DFT results

Crystal	Space group	Case	Functional	Remark	Theoretical Eg [eV]	measured
inverse spinel MgIn₂S₄	No. 74	-	DFT-HSE06	-	2.00	-
Ba₂B₆O₉(OH)₄	No. 4	structure from r2SCAN relaxation	G₀W₀@r²SCAN	-	8.69	-
TiOBr	No. 59	-	B3LYP	it relaxed far from the starting structure	2.44	optical gap 2.0 eV (roughly, between 4 and 300 K, by optical transmittance, on a single crystal)
Ho-211 (BaHo₂CuO₅)	-	-	B3LYP	4f levels left out	3.65	-
zinc-blende BeSe	No. 216	-	MS2	-	3.11	band gap 4.0 eV
magnetoplumbite (PbFe₁₂O₁₉)	-	cell and ions relaxed in r2SCAN+U	r²SCANh	-	2.30	band gap 2.3 eV
In₂Te₃	No. 44	-	DFT-HSE06	-	0.94	In2Te3 (α, F-43m): band gap 1.1 eV (298 K)
NaSmP2S6	P21/c	-	LAK	4f levels left out	3.28	-
Ca3Fe2Si3O12	Ia-3d	-	DFT (LDA)	-	0.64	-
rock-salt LuN	-	-	rev-vdW-DF2	-	0.00	band gap 1.55 eV (rock-salt)
orthorhombic CaSiN₂	-	structure from r2SCAN relaxation	HISS	-	5.47	optical gap 4.5 eV (at an unstated temperature, by diffuse reflectance)
TlPbI3	Cmcm	-	vdW-DF3-opt2	-	1.99	band gap 2.3 eV (indirect)
cubic Na₂S	-	-	DFT-HSE06	-	3.51	-
NaLuS₂	No. 166	structure from r2SCAN relaxation	PBEsol with ACBN0's U's	-	3.70	-
TlCl	Pm-3m	on the r2SCAN+rVV10 structure	an optimally tuned hybrid with spin-orbit coupling	-	2.85	band gap 3.2 eV (single crystal, luminescence excitation spectra)
cubic SrF₂	No. 225	-	optB86b-vdW	-	6.85	-
anti-ReO3 Cu₃N	-	-	PBE0	-	1.58	band gap 1.75 eV
K3NaSn3Se8	P4/nbm	-	DFT-r2SCAN	-	1.90	K3NaSn3Se8 (tetragonal): band gap 2.2 eV
B₆P	No. 166	structure from r2SCAN relaxation	PBE0	-	3.90	band gap 3.35 eV
K₃Ta₂AsS₁₁	No. 9	-	PBE0	-	3.54	optical gap 2.21 eV (powder, electronic absorption spectroscopy)
Ba₂GdInTe₅	No. 36	structure from r2SCAN with the rVV10 vdW correction	CAM-B3LYP	-	3.78	-
alpha-Li₂IrO₃	-	-	B3LYP	-	1.97	band gap 0.34 eV (optical conductivity onset)
kosmochlor (NaCrSi₂O₆)	-	-	RPBE	-	1.71	-
Ag₇PbP₃S₁₂	No. 14	-	HSE06+D3	-	2.65	Ag7PbP3S12 (monoclinic): band gap 2.09 eV